DFT results

[rev-vdW-DF2] WMoSeTe3 in P3m1, Nb substituting for Mo, 1 in 4: calculated largest spacing between adjacent energy levels near the Fermi level = 0.429 eV, calculated HOMO-LUMO gap = 0.000 eV
[revTPSS] Al3NO3 in R-3m, #166, C_N defect, 1 of 4 replaced (remark: doubtful): calculated largest spacing between adjacent energy levels near the Fermi level = 2.010 eV
[PBE] copper silver sulfide in Pnma, #62, Cd_Ag defect, 1 of 8 replaced: calculated largest spacing between adjacent energy levels near the Fermi level = 0.230 eV, calculated HOMO-LUMO gap = 0.000 eV; vs measured: undoped AgCuS (room-temperature orthorhombic (beta), Cmc21): band gap 1.25 eV (powder, 300 K, diffuse reflectance)
[PBE] Ga2Al3As5 in P1: calculated largest spacing between adjacent energy levels near the Fermi level = 0.996 eV, calculated HOMO-LUMO gap = 0.996 eV
[HSE06@PBE] HfSiC2 in R3m, #160, neutral C_Si defect, 28-atom supercell: calculated largest spacing between adjacent energy levels near the Fermi level = 1.774 eV, calculated HOMO-LUMO gap = 1.774 eV
[PBE+U+D3] MgZnO2 in P3m1: calculated largest spacing between adjacent energy levels near the Fermi level = 1.804 eV, calculated HOMO-LUMO gap = 1.804 eV; vs measured: Mg0.5Zn0.5O (alloy): band gap 4.5 eV (film, metastable solid solution)
[PBE0@PBE] rubidium chloride in Cmmm, #65, Se_Cl defect, doped at 1 in 16, biaxially strained by -1.2% in the (110) plane: calculated largest spacing between adjacent energy levels near the Fermi level = 3.336 eV, calculated HOMO-LUMO gap = 2.398 eV, total spin magnetic moment of the cell = 1 μB, maximum atom-resolved spin moment = 0.343 μB; vs measured: undoped RbCl (Fm-3m): band gap 8.29 eV
[HSE06@PBE] polar orthorhombic zirconium oxide: calculated largest spacing between adjacent energy levels near the Fermi level = 5.918 eV, calculated HOMO-LUMO gap = 5.918 eV; vs measured: ZrO2 (phase not stated): band gap 5.8 eV (indirect)